DFT results

Crystal; Space group; Method; Remark; Result; experimental value
P2 Zn1; Pna2_1; HSEsol; -; "computed direct band gap 2.50 eV; calculated density 3.63 g cm⁻³; formation energy with respect to competing phases -104 meV atom⁻¹"; "P2 Zn1 (P41212): smallest direct gap 2.46 eV (optical spectra); P2 Zn1 (β, monoclinic, P21/c): density 3.55 g/cm³"
Cs2 O12 Th1 U3; R-3m; r2SCAN meta-GGA; -; computed direct band gap 2.26 eV; -
Ba2 Cu1 O4 Pd1; P2_1/m; r2SCAN meta-GGA; -; computed direct band gap 0.65 eV; -
Pt2 S3 Tl1; R-3m; HSE06 hybrid DFT; -; computed direct band gap 1.53 eV; -
scheelite ErVO4; -; HSE06 hybrid DFT; 4f levels left out; computed direct band gap 4.27 eV; -
F7 Hf1 Pb1; Pm; HSE06 hybrid DFT; -; computed direct band gap 2.46 eV; -
As1 P1; Cmc2_1; HSE06 hybrid DFT; -; computed direct band gap 0.39 eV; P0.5As0.5 (alloy, Cmce): band gap 0.26 eV (absorption edge from polarised infrared reflection)
tetragonal ZrO2; -; HSE06 hybrid DFT; -; "computed direct band gap 5.84 eV; calculated density 6.11 g cm⁻³; formation energy with respect to competing phases 33 meV atom⁻¹"; "density 6.1 g/cm³ (tetragonal, high-temperature form); ZrO2 (tetragonal, P42/nmc): smallest direct gap 5.87 eV (film, nanostructure, 5 nm layers in Al2O3 nanolaminate, Al2O3 absorption subtracted, optical transmission and reflection)"